Computed values

Compound  Symmetry  Case  expt.  Method  Remark  Result
monoclinic LiNaSe₃Zr  C2/m  (001) biaxial strain, ε = -1.6%  -  HSE06  -  calculated electronic band gap 1.71 eV
TaNbPt4Al6  I4/mmm  -  -  PBEsol  -  atomic volume 15.1 Å3/atom
cubic MoZn₄Zr  F4̄3m  (111) biaxial strain, ε = -0.5%  -  r2SCAN  -  atomic volume 14.8 Å3/atom
trigonal HNPb₂  P3̄m1  -  -  vdW-DF2  -  E_form 0.42 eV/atom
PtO2  P63mc  -  PtO2 (P-3m1): band gap 1.3 eV (film, optical)  evGW@r2SCAN  -  calculated electronic band gap 3.23 eV
rhombohedral Ga₄HgP₄Se  R3m  -  -  DD-RSH-CAM  -  calculated electronic band gap 1.69 eV
tetragonal ordered Ba₀.₅Sr₁.₅Zn  P4mm  -  -  r2SCAN  -  lattice parameter a 3.997 angstrom; lattice parameter c 14.60 angstrom; ρ_calc 3.780 g/cc; mean nearest-neighbour distance 3.385 angstrom; shortest Sr nearest-neighbour distance 3.348 angstrom; maximum distance from Sr to its first-shell neighbors 4.431 angstrom
monoclinic BaNi₂O₈Sr₅  C2  -  -  HSE06  -  ρ_calc 5.323 g/cc; mean nearest-neighbour distance 2.191 angstrom; lattice parameter a 11.33 angstrom; b-axis lattice constant 7.566 angstrom; lattice parameter c 6.746 angstrom; angle between the a and c axes of the conventional cell 117.7 °
rhombohedral Fe₅Mn₃  R32  -  -  optB88-vdW  doubtful: it includes the strain energy of another functional's geometry  E_form 0.36 eV/atom
trigonal LuMn₂O₆  P3̄1m  -  -  r2SCAN  -  speed of sound (shear waves, polycrystal) 3.499 km/s; Debye temperature Θ_D from the average sound velocity 526.9 K
tetragonal LiO (dilithium peroxide)  P4₂/mnm  at 3 GPa  LiO (P63/mmc) at ambient pressure: optical gap 3.0 eV (powder, 295 K, UV/Vis diffuse reflectance)  LDA  -  calculated electronic band gap 3.14 eV
CaThI2Br4  C2  -  -  r2SCAN+D4  -  atomic volume 39.3 Å3/atom
tetragonal Ge₄NbV₄  I4/m  -  -  LDA  doubtful: it includes the strain energy of another functional's geometry  E_form 0.03 eV/atom
tetragonal Ag₂CdGeS₄  I4̄2m  uniaxial [100] strain of -1%  unstrained Ag2CdGeS4 (orthorhombic, Pna2_1, Pna21): band gap 2.32 eV  PBEsol  -  calculated lowest direct band-gap energy E_dir 0.410 eV
NbMo5PtAg  Pmm2  -  -  optB88-vdW  -  DOS near E_F (about ±0.2 eV) 1.108 states/eV per atom
orthorhombic ordered BaSn₀.₅Ge₀.₅  Amm2  -  -  PBEsol  -  lowest optical phonon frequency at Γ (imaginary shown as negative) 64.91 cm⁻¹